First-principles data

With PBEsol, we obtain for V3Fe3Co2 (P-4m2, tetragonal) (+0.5% biaxial strain in the (001) plane) a lattice constant a of 4.031 Å, a lattice constant c of 5.612 Å, a density of 7.980 g/cm³, a mean distance to the nearest neighbour of 2.435 Å, a shortest distance from Fe to its first shell of neighbours of 2.425 Å and a longest distance from Fe to its first shell of neighbours of 2.467 Å.
With PBEsol, we obtain for TaWAl6 (P-6m2, hexagonal) a lattice constant a of 5.558 Å, a lattice constant c of 4.604 Å, a density of 7.101 g/cm³ and a mean distance to the nearest neighbour of 2.772 Å.
Calculations on Pt5TlSi (P4/mmm, tetragonal) (+0.75% biaxial strain in the (001) plane) with PBEsol yield a lattice constant a of 3.989 Å, a lattice constant c of 7.093 Å, a density of 17.78 g/cm³, a mean distance to the nearest neighbour of 2.557 Å, a shortest distance from Si to its first shell of neighbours of 2.451 Å and a longest distance from Si to its first shell of neighbours of 2.451 Å.
With LDA, we obtain for CoNiSi4 (C2/m, monoclinic) a lattice constant a of 12.45 Å, a lattice constant b of 3.751 Å, a lattice constant c of 6.501 Å, a density of 5.113 g/cm³, a mean distance to the nearest neighbour of 2.281 Å and a β of the conventional cell of 100.1 °.
Calculations on cubic CsO4Cl with PBE yield a lattice constant a of 8.083 Å, a density of 2.922 g/cm³ and a mean distance to the nearest neighbour of 1.791 Å. As measured, it has a = 7.97 Å (cubic, high-temperature phase, above 220 C). As measured, CsO4Cl (phase not stated) has a density of 3.327 g/cm³ (277 K, orthorhombic).
With LDA, we obtain for TaWCo6 (P-6m2, hexagonal) a lattice constant a of 5.033 Å, a lattice constant c of 4.035 Å, a density of 13.48 g/cm³, a mean distance to the nearest neighbour of 2.433 Å, a shortest distance from W to its first shell of neighbours of 2.516 Å and a longest distance from W to its first shell of neighbours of 2.518 Å.
Calculations on ordered Sn0.0625Ge0.0625Si0.875 (P-42m, tetragonal) (-1.6% biaxial strain in the (001) plane) with PBE yield a lattice constant a of 5.466 Å, a lattice constant c of 11.24 Å, a density of 2.891 g/cm³, a mean distance to the nearest neighbour of 2.376 Å, a shortest distance from Si to its first shell of neighbours of 2.359 Å and a longest distance from Si to its first shell of neighbours of 2.534 Å.
Calculations on HoCo2Sb2 (I4/mmm, tetragonal) with PBE yield a lattice constant a of 4.248 Å and a lattice constant c of 10.76 Å.
With PBEsol, we obtain for Cu2GeTe3 (copper germanium telluride) (Imm2, orthorhombic) (-1% biaxial strain in the (100) plane) a lattice constant a of 4.314 Å, a lattice constant b of 12.44 Å, a lattice constant c of 5.807 Å, a density of 6.210 g/cm³, a mean distance to the nearest neighbour of 2.539 Å and a shortest distance from Ge to its first shell of neighbours of 2.608 Å. Measurements on Cu2GeTe3 (Imm2) find a = 4.212 Å (X-ray powder diffraction, on the paper's own axes). Measurements on unstrained Cu2GeTe3 (diamond type) find a density of 6.14 g/cm³.
Calculations on TaNb3VN5 (Cm, monoclinic) (-1.2% biaxial strain in the (001) plane) with r2SCAN yield a lattice constant a of 7.502 Å, a lattice constant b of 2.884 Å, a lattice constant c of 9.934 Å, a density of 9.399 g/cm³, a mean distance to the nearest neighbour of 2.155 Å and a shortest distance from Nb to its first shell of neighbours of 2.139 Å.
With PBEsol, we obtain for AgIn4AuSn4 (C2, monoclinic) a lattice constant a of 6.429 Å, a lattice constant b of 11.99 Å, a lattice constant c of 6.363 Å, a density of 8.387 g/cm³, a mean distance to the nearest neighbour of 2.841 Å and a β of the conventional cell of 90.16 °.
Calculations on NaMo3Se3 (P63/m, hexagonal) with PBE yield a lattice constant a of 8.830 Å, a lattice constant c of 4.509 Å, a density of 5.974 g/cm³, a mean distance to the nearest neighbour of 2.724 Å, a shortest distance from Na to its first shell of neighbours of 3.274 Å and a longest distance from Na to its first shell of neighbours of 3.661 Å. When NaMo3Se3 (P63/m) is measured, a = 8.655, c = 4.485 Å (Tl2Mo6Se6 type, single crystal, X-ray diffraction).
Calculations on 2H-WSSe (P63mc) (-2% biaxial strain in the (0001) plane) with PBE+D3(BJ) yield a lattice constant a of 3.151 Å, a lattice constant c of 12.53 Å, a density of 9.094 g/cm³, a mean distance to the nearest neighbour of 2.440 Å, a shortest distance from S to its first shell of neighbours of 2.399 Å and a longest distance from S to its first shell of neighbours of 2.399 Å.
Calculations on ordered PbS0.75Se0.25 (P4/mmm, tetragonal) with PBEsol yield a lattice constant a of 4.208 Å, a lattice constant c of 11.90 Å, a density of 7.912 g/cm³ and a mean distance to the nearest neighbour of 2.947 Å.
With r2SCAN, we obtain for Ti3Nb2C2N3 (Imm2, orthorhombic) a lattice constant a of 3.071 Å, a lattice constant b of 4.341 Å, a lattice constant c of 15.42 Å, a density of 6.389 g/cm³, a mean distance to the nearest neighbour of 2.154 Å and a shortest distance from C to its first shell of neighbours of 2.124 Å.
With r2SCAN, we obtain for Ta4BC (I422, tetragonal) a lattice constant a of 5.672 Å, a lattice constant c of 4.933 Å, a density of 15.63 g/cm³ and a mean distance to the nearest neighbour of 2.441 Å.
With PBE, we obtain for Ga2B3N3P2 (Cm, monoclinic) (at 10 GPa) a lattice constant a of 9.716 Å, a lattice constant b of 3.054 Å, a lattice constant c of 7.488 Å, a density of 4.602 g/cm³, a mean distance to the nearest neighbour of 1.707 Å and a shortest distance from N to its first shell of neighbours of 1.508 Å.
With PBEsol, we obtain for HfSnSi2O8 (I-4m2, tetragonal) (+1% biaxial strain in the (110) plane) a lattice constant a of 6.535 Å, a lattice constant c of 6.065 Å, a density of 6.173 g/cm³, a mean distance to the nearest neighbour of 1.714 Å, a shortest distance from Hf to its first shell of neighbours of 2.094 Å and a longest distance from Hf to its first shell of neighbours of 2.257 Å.
Calculations on MgSnO3 (R3m) (-1% biaxial strain in the (0001) plane) with rev-vdW-DF2 yield a lattice constant a of 3.235 Å, a lattice constant c of 22.90 Å, a density of 4.584 g/cm³, a mean distance to the nearest neighbour of 2.019 Å, a shortest distance from O to its first shell of neighbours of 1.868 Å and a longest distance from O to its first shell of neighbours of 2.125 Å.
Calculations on ordered Hf0.25Zr0.75S2 (P-4m2, tetragonal) with PBE yield a lattice constant a of 4.408 Å, a lattice constant c of 12.82 Å, a density of 4.723 g/cm³ and a mean distance to the nearest neighbour of 2.550 Å.
With PBE, we obtain for orthorhombic dinickel germanide a lattice constant a of 5.148 Å, a lattice constant b of 3.838 Å, a lattice constant c of 7.286 Å, a density of 8.767 g/cm³, a mean distance to the nearest neighbour of 2.393 Å and a shortest distance from Ni to its first shell of neighbours of 2.376 Å.
Calculations on NiTi (P21/m, monoclinic) (-1.5% biaxial strain in the (010) plane) with PBE yield a lattice constant a of 2.883 Å, a lattice constant b of 4.086 Å, a lattice constant c of 4.849 Å, a density of 6.483 g/cm³, a mean distance to the nearest neighbour of 2.515 Å and a shortest distance from Ni to its first shell of neighbours of 2.515 Å. In the lab, NiTi (P21/m) shows a = 2.898, b = 4.108, c = 4.646 Å (on the paper's own axes). In the lab, unstrained NiTi (low-temperature phase, P21/m) shows a density of 6.45 g/cm³ (Nitinol, near-equiatomic).
Calculations on TiSi2C3 (P3m1, trigonal) (-1.5% biaxial strain in the (0001) plane) with PBEsol yield a lattice constant a of 3.101 Å, a lattice constant c of 15.75 Å, a density of 3.548 g/cm³, a mean distance to the nearest neighbour of 1.898 Å, a shortest distance from C to its first shell of neighbours of 1.864 Å and a longest distance from C to its first shell of neighbours of 2.072 Å.
With PBEsol, we obtain for B2 cobalt aluminide (+4.5% uniaxial strain along [111]) a lattice constant a of 2.850 Å, a density of 6.174 g/cm³, a mean distance to the nearest neighbour of 2.439 Å, a shortest distance from Al to its first shell of neighbours of 2.439 Å, a longest distance from Al to its first shell of neighbours of 2.555 Å and a mean transverse strain of -0.841 %. Measurements on unstrained CoAl (CsCl type, Pm-3m) find a = 2.86 Å. Measurements on unstrained CoAl (B2, Pm-3m) find a density of 6.14 g/cm³ (from lattice parameters).
With PBE, we obtain for Bi2AlN3 (P-3m1, trigonal) (at 3 GPa) a lattice constant a of 3.337 Å, a lattice constant c of 8.613 Å, a density of 9.733 g/cm³, a mean distance to the nearest neighbour of 2.335 Å and a mean distance from the Bi site to its 6 nearest neighbours of 2.533 Å.
Calculations on ordered Si0.5Ge0.5 (P3m1, trigonal) (at 4 GPa) with PBEsol yield a lattice constant a of 3.865 Å, a lattice constant c of 12.67 Å, a density of 4.081 g/cm³, a mean distance to the nearest neighbour of 2.351 Å, a shortest distance from Ge to its first shell of neighbours of 2.367 Å and a longest distance from Ge to its first shell of neighbours of 2.429 Å.
Calculations on Fe2PtNi5 (Pmm2, orthorhombic) with PBEsol yield a lattice constant a of 3.570 Å, a lattice constant b of 3.570 Å, a lattice constant c of 14.16 Å, a density of 11.04 g/cm³, a mean distance to the nearest neighbour of 2.475 Å and a shortest distance from Ni to its first shell of neighbours of 2.453 Å.
With PBEsol, we obtain for TiPdAgGa (F-43m, cubic) a lattice constant a of 6.244 Å, a density of 9.054 g/cm³ and a mean distance to the nearest neighbour of 2.704 Å.
Calculations on LaNiSn (Pnma, orthorhombic) with PBE yield a lattice constant a of 7.811 Å, a lattice constant b of 4.742 Å and a lattice constant c of 7.325 Å. In the lab, it shows c = 7.552 Å (polycrystal, Debye-Scherrer X-ray diffraction, on the paper's own axes).
With r2SCAN, we obtain for a free-standing 2D crystal of VOCl (vanadium(III) oxychloride) a lattice constant a of 3.328 Å, a lattice constant b of 3.761 Å, a mean distance to the nearest neighbour of 2.103 Å, a height between the outermost atoms of 5.234 Å, a shortest distance from V to its first shell of neighbours of 1.967 Å and a longest distance from V to its first shell of neighbours of 2.375 Å.
Calculations on VOs2Al (Fm-3m, cubic) with PBEsol yield a lattice constant a of 5.981 Å, a density of 14.23 g/cm³ and a mean distance to the nearest neighbour of 2.590 Å.
Calculations on Ga5InAs6 (P3m1, trigonal) with r2SCAN yield a lattice constant a of 4.060 Å, a lattice constant c of 19.92 Å, a density of 5.331 g/cm³ and a mean distance to the nearest neighbour of 2.463 Å.